Computed values

Formula, Symmetry, Case, experiment, Functional, Result
Ag2Mg2TeO6, C2/m, -, -, G0W0 from r2SCAN, "calculated direct–fundamental quasiparticle gap difference (G₀W₀, electron–hole interaction neglected) 0.20 eV"
Mn3Pt12Ga, Im-3m, -, -, DFT (r2SCAN), rigidity modulus 78 GPa; Young's modulus (Y) 211 GPa
ThTaN3, Pnma, -, -, "r2SCAN, harmonic", "lowest zone-center optical phonon frequency from r2SCAN (imaginary modes shown as negative) -106 cm-1; r2SCAN maximum zone-center phonon frequency without the nonanalytic correction 882 cm-1; lowest cell-doubling phonon frequency (r2SCAN, negative if imaginary) -45 cm-1; largest imaginary phonon frequency (r2SCAN, given as negative, 0 if none) -106 cm-1; phonon cutoff frequency from r2SCAN 882 cm-1"
FeCoSi, P-3m1, -, -, DFT (r2SCAN), magnetization M 1.00 μ_B/atom
Sr4HfTi3O12, Cmmm, (010) surface plane, -, r2SCAN+rVV10, surface energy per unit area 1.39 J/m²
MgCdZn2S4, I-4, -, -, r2SCAN+rVV10, theoretical density 3.83 g/cm^3; energy relative to the most stable decomposition products 24 meV/atom; crystal binding energy relative to isolated atoms 3.44 eV per atom
SrY2O4, Pnma, "gap: HSE06, wavelength: 589, thickness: 500", -, DFT (r2SCAN), calculated Kane energy parameter of the lowest vertical band-to-band transition 0.00 eV
CaGeO3 perovskite, Pnma, -, -, "Meep, on r2SCAN with the gap of HSE06", wire-grid polarizer extinction ratio at 193 nm 8.3 dB; WGP transmittance at 193 nm 60 %
Zr2B, R-3m, -, -, DFT (r2SCAN), theoretical density 6.28 g/cm^3; energy relative to the most stable decomposition products 32 meV/atom; crystal binding energy relative to isolated atoms 6.36 eV per atom; density of states at the Fermi level 0.53 per eV per atom
double perovskite NaLaMgWO6, C2/m, (001) surface plane, -, DFT (r2SCAN), surface energy per unit area 0.82 J/m²
SrCaP2, P-62m, -, -, DFT (r2SCAN), magnetization M 0.00 μ_B/atom
Pt2Al3, P-3m1, -, "formation enthalpy = -475 kJ/mol, or -0.9846 eV/atom (quoted from the de Boer and Pretorius compilations)", DFT (r2SCAN), E_form -1.08 eV per atom